DFT results

CHGNet 0.3.0 (machine-learned potential) gives Ga3AsP2O12 in C2 (+1.6% biaxial strain in the (001) plane, other dimensions held) a strain energy per atom of 0.843 meV/atom and a mean in-plane stress (negative in compression) of 0.562 GPa. DFT (PBEsol) gives CsTlTiF6 in P3m1, No. 156 (uniaxial strain ε = -3% along [11-20]) (remark: doubtful) an effective mass of electrons of 6.73 m0. DFT-LDA gives MgNi2O4 in Fd-3m, No. 227 a total magnetic moment per atom of 0.3 μB per atom. PET-MAD-S 1.6 (machine-learned potential) predicts that a free-standing 2D crystal of MoReSe3S (uniaxially strained by +1.2% along a shortest lattice vector) has a strain energy per atom of 1.607 meV/atom and a σ2D (uniaxial, tensile positive) of 0.765 N/m. SevenNet-0 (machine-learned potential) gives MnVTe4 in P-6m2, No. 187 (remark: doubtful: it includes the strain energy of another functional's geometry) an E_f of -0.2 eV/atom. rev-vdW-DF2 predicts that TlI-type SnS has an effective mass of electrons of 0.21 m0. As measured, SnS (orthorhombic, Pnma) has an electron mass of 0.45 m_e (density-of-states). WC predicts that MnZnO2 in Pmc2_1, No. 26 (remark: doubtful) has a density of electronic states g(E) within roughly 0.2 eV on either side of the Fermi level of 0.074 states/eV per atom and a spin polarization near EF of 75.25 %. DFT (PBEsol) gives Sc2FeAlO6 in C2/m a mean atomic volume of 10 Å3/atom. DFT (PBEsol) predicts that InGaTe2 in I222 (+1.2% biaxial strain in the (001) plane) has a mean atomic volume of 29 Å3/atom. DFT (PBEsol) gives Pt2RhCu9 in P4/mmm, No. 123 a density of 11.98 g/cm³, an average nearest-neighbour interatomic distance of 2.584 Å, an a-axis length of 3.666 Å, a lattice parameter c of 10.99 Å and an average Rh-site bond length (12 nearest neighbors) of 2.582 Å. Tersoff (force field) predicts that SiGe in Pmma, No. 51 (biaxially strained by +1% in the (010) plane) has a strain energy per atom of 2.463 meV/atom and a mean in-plane stress (negative in compression) of 1.836 GPa. r²SCAN+D3(BJ) gives SiO2 in I4_1/amd, No. 141 (remark: doubtful: it includes the strain energy of another functional's geometry) an E_f of -2.9 eV/atom. Measurements on SiO2 (α-quartz, P3121) find a formation enthalpy of -911 kJ/mol (298 K). DFT (PBE) gives orthorhombic Ag3Sn (biaxially strained by +0.75% in the (001) plane) a mean atomic volume of 20 Å3/atom. As measured, unstrained Ag3Sn (Pmmn) has a volume of 18.49 Å³/atom (diffraction). PW91 predicts that B20 CoGe in P2_13, No. 198 (remark: doubtful: it includes the strain energy of another functional's geometry) has an energy relative to the C2/m phase of 20.69 meV/atom. DFT-LDA predicts that Pb3ZrTi2O9 in Pm, No. 6 (remark: doubtful) has an effective mass of electrons of 0.90 m0. PBE+D2 predicts that a free-standing 2D crystal of GeSb2SeTe3 (+2% equibiaxial in-plane strain) (remark: doubtful) has an E_vac − E_VBM of 4.7 eV. PBE0@PBE predicts that Ga4AlAs5 in Imm2, No. 44 (uniaxial strain ε = +0.75% along [010]) has a calculated band-gap energy of 2.0 eV. Measurements on Al0.2Ga0.8As (alloy, F-43m) find a band gap of 1.7 eV (film, host layers of quantum well solar cell). DFT-LDA gives fcc Cu (pressure: 8 GPa) a density of electronic states g(E) within roughly 0.2 eV on either side of the Fermi level of 0.288 states/eV per atom and a mean Fermi velocity ⟨vF⟩ of 11.12 10⁵ m/s. DFT (PBEsol) gives InGa2N2As in P3m1 (at 6 GPa) a density of electronic states g(E) within roughly 0.2 eV on either side of the Fermi level of 0.162 states/eV per atom. r2SCAN meta-GGA gives SnGe2Te3 in P4/mmm (at 4 GPa) an a-axis length of 4.230 Å, a lattice parameter c of 17.91 Å, a density of 6.703 g/cm³, an average nearest-neighbour interatomic distance of 2.945 Å, a d_min(Sn–first shell) of 2.991 Å and a first-shell Sn bond distance (max.) of 3.044 Å. SevenNet-l3i5 (machine-learned potential) gives SrHg in Pm-3m, No. 221 a bulk elastic modulus of 29 GPa. WC gives TaNbC in P2/m a calculated band-gap energy of 0.0 eV. DFT (PBEsol) predicts that CuSrH3 in Pm-3m, No. 221 (fixed CuBaH3 cell) has an average nearest-neighbour interatomic distance of 2.095 Å and an average Sr-site bond length (12 nearest neighbors) of 2.736 Å. SevenNet-l3i5 (machine-learned potential) gives ZnIn2HfO6 in P-6m2, No. 187 a mean atomic volume of 13 Å3/atom. PET-MAD-S 1.6+D3(BJ) (machine-learned potential) gives KNaGeF6 in F-43m, No. 216 (biaxially strained by -0.5% in the (001) plane) a strain energy per atom of 0.209 meV/atom and a mean in-plane stress (negative in compression) of -0.503 GPa. B3LYP gives HgS in F-43m, No. 216 (fixed HgSe cell) a calculated direct band gap of 0.541 eV. When HgS (F-43m) is measured, the optical gap is 0.54 eV (film, absorption edge from transmission and reflection). MACE-MPA-0 (machine-learned potential) gives TiTa in Cmmm, No. 65 (uniaxial strain ε = -1.5% along [100]) a strain energy per atom of 0.096 meV/atom and an applied uniaxial stress (σ > 0 for tension) of -0.163 GPa. MACE-MPA-0+D3(BJ) (machine-learned potential) gives cubic Ag2O in Pn-3m (+0.8% biaxial strain in the (110) plane) a mean atomic volume of 18 Å3/atom. Measurements on unstrained Ag2O (Pn-3m) find a volume of 17.50 Å³/atom (diffraction). revPBE+D3(BJ) predicts that In4Se3S in P3m1, No. 156 has a calculated direct band gap of 0.455 eV. r2SCAN meta-GGA predicts that NaCuSc2Te4 in P4/mmm, No. 123 has a mean atomic volume of 26 Å3/atom. PET-OMat-S (machine-learned potential) gives RuPbGeTaO6 in F-43m, No. 216 (remark: without LO-TO splitting) an ω_max(Γ) of 787 cm⁻¹. DFT (PBEsol) gives Sn7Si9 in R3m, No. 160 (biaxially strained by -4.5% in the (0001) plane) a mean atomic volume of 24 Å3/atom.